Simulation summary

We ran PBEsol against the same mixture on LiErRh2 in Fm-3m (compare: mixture) and found that its PBEsol decomposition energy ΔE_decomp (compound minus competing-phase mixture) is 76 meV/atom.
When B2 Ni2 O6 Zn1 in No. 58 is calculated with r2SCAN+U, the total magnetic moment per atom is 0.00 Bohr magnetons per atom.
We ran DD-r2SCANH with spin-orbit coupling on Ba3Al2O5Cl2 in I4/mmm and found that its calculated bandgap energy is 6.02 eV.
When Fe1 Li1 S3 Sc1 in No. 182 is calculated with r2SCAN+rVV10, the total magnetic moment per atom is 0.00 Bohr magnetons per atom.
We ran r2SCAN+rVV10 on Ag2 Br4 Hg1 in No. 227 and found that its density is 6.18 g/cm3, its energy relative to competing phases is 25 meV/atom and its cohesion energy is 2.31 eV atom⁻¹.
When Ba1 Hf1 La1 O6 Sc1 in No. 216 is calculated with r2SCAN, the calculated E_g^dir is 3.42 eV.
We ran HSE06 on KMo2Br7 in Fmm2 and found that its calculated E_g^dir is 2.55 eV and its density is 4.19 g/cm3.
We ran HSE06 on Ag1 I2 Tl1 in No. 140 and found that its calculated E_g^dir is 2.24 eV, its density is 6.69 g/cm3 and its energy relative to competing phases is 27 meV/atom.
We ran PBEsol on Al1 La1 Mg1 in No. 74 (compare: mixture) and found that its PBEsol equilibrium volume is 24.04 Å^3/atom and its E_form at the PBEsol level is -0.301 eV atom⁻¹.
When a (110)-oriented surface of full-Heusler YPd2Sb is calculated with r2SCAN+rVV10, the surface energy per unit area is 1.18 J/m².
We ran HSE06+D3 on Fe(OH)Cl2·H2O in P1 and found that its calculated bandgap energy is 3.22 eV.
When Cu3 Ga3 S8 Zn2 in No. 16 is calculated with r2SCAN, the ΔH_f is -0.77 eV atom⁻¹.
When Ca2Cr2Ge2C in I4/mmm is calculated with r2SCAN+rVV10, the elastic shear modulus is 61 GPa and the Young's modulus is 146 GPa.
When Au1 I1 Te1 in No. 14 is calculated with HSE06+D3, the ΔH_f is -0.06 eV atom⁻¹.
When F6 Fe1 W1 in No. 2 is calculated with r2SCAN+U, the total magnetic moment per atom is 0.25 Bohr magnetons per atom.
When Cs2 F6 Zr1 in No. 186 is calculated with r2SCAN, the mean atomic volume is 20.6 Å^3/atom. In the lab, Cs2 F6 Zr1 (P-3m1) shows a volume of 19.81 Å³/atom (diffraction).
When Co2 N1 in No. 58 is calculated with r2SCAN with spin-orbit coupling in second variation, the orbital contribution μ_L to the moment of the most magnetic atom in r²SCAN is 0.033 Bohr magnetons.
When La2Mg2Pd9Al6 in R-3m is calculated with PBE, the mean atomic volume is 17.6 Å^3/atom.
We ran HSE06 on Ag1 H2 Na1 O2 in No. 12 and found that its total magnetic moment per atom is 0.00 Bohr magnetons per atom.
We ran r2SCAN on Ag1 O1 Rb1 in No. 139 and found that its density is 4.75 g/cm3, its energy relative to competing phases is -71 meV/atom and its cohesion energy is 3.01 eV atom⁻¹.
When Ga1 Mn1 O3 in No. 9 is calculated with r2SCAN+U, the ΔH_f is -2.05 eV atom⁻¹.
When As1 K1 Ni1 O4 in No. 148 is calculated with HSE06, the calculated bandgap energy is 4.78 eV.
When Mg1 Sm1 Tl1 in No. 189 is calculated with PBE, the mean atomic volume is 26.8 Å^3/atom. As measured, it has a volume of 25.92 Å³/atom (diffraction).
When L12 FePd3 is calculated with PBE, the largest atom-resolved magnetic moment is 3.35 Bohr magnetons, the saturation magnetization is 0.85 T, the Fermi-level spin polarization magnitude is 48 % and the energy gain of the FM state over the most stable alternative spin configuration is 49 meV per magnetic atom. In the lab, it shows an ordered moment of 2.73 μB (ordered AuCu3 type, for Fe) and a saturation moment per atom of 1.1 μB (magnetic induction).
When vacancy-ordered double perovskite Cs2PtBr6 in No. 225 (gap: HSE06) is calculated with the Bethe-Salpeter equation (on r2SCAN's bands), the BSE-calculated electron–hole binding energy of the lowest-lying spin-singlet exciton is 1.023 eV, the splitting between the lowest singlet and the lowest bright exciton is 850 meV, the total oscillator strength f_tot of the first bright exciton is 0.08 per nm³, the lowest bright exciton oscillator strength for optimally polarised light is 0.1 per nm³ and the energy of the lowest singlet exciton relative to the lowest triplet is 291.9 meV.
When Li2SO4 in I-42d is calculated with PBE, the ΔH_f is -1.87 eV atom⁻¹. When Li2SO4 (β, P21/c) is measured, the formation enthalpy is -343.33 kcal/mol, or -2.1269 eV/atom.
When N1 Sc2 Ti1 Zn1 in No. 123 is calculated with r2SCAN, the calculated bandgap energy is 0.00 eV.
When Li2 O3 Tc1 in No. 12 is calculated with r2SCAN, the calculated bandgap energy is 1.68 eV.
We ran r2SCAN+U on Cl1 I2 Mo1 in No. 63 and found that its mean atomic volume is 37.3 Å^3/atom.
When Ge1 Pb1 S3 in No. 14 is calculated with r2SCAN, the calculated bandgap energy is 2.35 eV. When Ge1 Pb1 S3 (P21/c) is measured, the band gap is 2.57 eV (monoclinic).
When Cl4 Re1 in No. 139 is calculated with r2SCAN+rVV10, the ΔH_f is -0.62 eV atom⁻¹.
When Al1 F6 Li1 Rb2 in No. 225 is calculated with HSE06, the calculated bandgap energy is 9.74 eV.